Simulation summary

GW (G₀W₀@PBE) gives wurtzite ZnTe (P63mc) (at 2 GPa) a computed minimum direct energy gap of 2.448 eV. Measurements on ZnTe (P63mc) find a band gap of 2.3 eV (nanostructure, micro-photoluminescence of single nanowires at room temperature).
LAK predicts that monoclinic ordered AlP0.75Sb0.25 (Cm, no. 8) (remark: doubtful) has an electron effective mass m* of 0.36 mₑ.
HSE06@PBE predicts that a nanosheet of ZnSiCl6 has a conduction band minimum below the vacuum level of 3.2 eV.
r2SCAN meta-GGA gives SnGe (R3m) (remark: doubtful: it includes the strain energy of another functional's geometry) a formation enthalpy of 0.1 eV per atom.